BiSeI (bismuth selenoiodide) in Pnma by PBE+D3(BJ) => calculated widest band gap in the vicinity of the Fermi level 1.458 eV, calculated electronic gap between occupied and empty levels 1.458 eV; vs measured: band gap 1.3 eV (experimental value quoted from Springer Materials)
AlIn$_{2}$N$_{4}$Sc in Cm, (010) surface, 8.5 Å film by r2SCAN => surface energy σ 1.60 J/m^2
YB$_{6}$ (yttrium hexaboride) in Pm-3m, neutral vacancy on the yttrium sublattice, 28-atom cell by r2SCAN => near-Fermi-level density of states (DOS, window half-width ≈ 0.4 eV) 0.055 states/eV per atom
CoNiSi$_{4}$ in P4/mmm, manganese at the cobalt position, 1 in 4 by LDA (remark: doubtful: it includes the strain energy of another functional's geometry) => substitution energy 1.17 eV
Hf$_{3}$S$_{5}$Se in P3m1, neutral vacancy on the selenium sublattice, 36-atom cell by LDA (remark: doubtful: the moment doesn't fit the electron count, so bands are partly filled on this k-mesh) => net magnetic moment of the simulation cell (spin only) 0.808 Bohr magnetons, maximum site-projected spin moment 0.080 Bohr magnetons
BiCrS2Br2 in Pmm2, sheet, 2 layers by vdW-DF2 => spin polarization P close to the Fermi level 99.91 %, maximum site-projected spin moment 3.169 Bohr magnetons
KNa2CoF6 in Fm-3m by PBEsol => density 2.665 g/cc, average nearest-neighbour interatomic distance 2.186 Å, unit-cell parameter a 8.631 Å, K–neighbour distance averaged over the 6 closest atoms 2.412 Å, Na–neighbour distance averaged over the 6 closest atoms 3.062 Å
HfMoSe4 in #164, Sb at the Se position (SbSe) (site 2 of 4), 4.17% Sb substitution by LDA => near-Fermi-level density of states (DOS, window half-width ≈ 0.4 eV) 0.308 states/eV per atom